Computed values

Task: estimate the HSE result for AlBP2 [P-4m2].
Answer: computed band gap 1.35 eV

Q: What does GGA-PBE give for a sheet of Cl1 Cr1 O1 [Pmmn] (number of layers: 2)?
A: The orientationally averaged effective hole mass (harmonic average) is 0.729 m₀ and the largest atomic spin magnetic moment is 3.057 Bohr magnetons.

Q: What does GGA-PBE give for a (11-20) slab of Li2 Nb1 O6 Sb1 [R-3] (film thickness 10.4 Å)?
A: The computed band gap is 2.14 eV.

Task: estimate the PET-MAD-S 1.6+D3(BJ) (machine-learned potential) result for a neutral Ga-on-In antisite in InGaS2 [R3m] (28-atom cell, from the pure elements).
Answer: ΔE_f -0.32 eV

Task: estimate the GGA-PBEsol result for the (11-20) surface of CoPt [R-3m] (8.0 Å film).
Answer: D(E) averaged from about 0.2 eV below to about 0.2 eV above E_F 1.236 states/eV per atom, spin polarisation in the vicinity of the Fermi level -67.44 % and largest atomic spin magnetic moment 2.047 Bohr magnetons

Task: estimate the MACE-MPA-0 (machine-learned potential) result for vacancy-ordered double perovskite Cs2MoCl6.
Answer: volume per atom 34.8 A^3/atom
Experimentally, Cs2MoCl6 (Fm-3m) has a volume of 29.58 Å³/atom (293 K, diffraction).

Task: estimate the GGA-PBEsol result for δ2-MoN.
Answer: lattice constant a 2.892 angstrom, c-axis length 5.433 angstrom, ρ 9.283 g cm⁻³, nearest-neighbor distance averaged over all atoms 2.152 angstrom and min. internuclear distance 2.152 angstrom
In the lab, MoN (hexagonal) shows a density of 9.18 g/cm³ (theoretical density).

Q: What does GGA-PBEsol give for a (11-20) slab of C1 S1 Si1 Zn1 [R3m] (film thickness 8.2 Å)?
A: The nearest-neighbor distance averaged over all atoms is 1.971 angstrom, the separation of the film's two opposite outermost atomic planes is 7.688 angstrom and the min. internuclear distance is 1.760 angstrom.

Task: estimate the r²SCAN+D3(BJ) result for ordered Hf0.8Zr0.2Se2 [C2/m].
Answer: volume per atom 25.2 A^3/atom

Task: estimate the DFT-LDA result for Sn on the Zr site in S1 Si1 Zr1 [P4/nmm] (-2.4% (001) epitaxial strain, dopant fraction 1/8) (remark: doubtful: it includes the strain energy of another functional's geometry).
Answer: ΔE_sub 5.23 eV

Q: What does PW91 give for Co1 Fe1 Ni9 Pt1 [P3m1] (remark: doubtful: it includes the strain energy of another functional's geometry)?
A: The E_mix (ref. Fe2PtNi9 and Co2PtNi9, both P-3m1) is -0.270 meV/atom.

Task: estimate the GGA-PBE result for the (11-20) surface of GaAl2P3 [P3m1] (5.8 Å film).
Answer: electron affinity 5.14 eV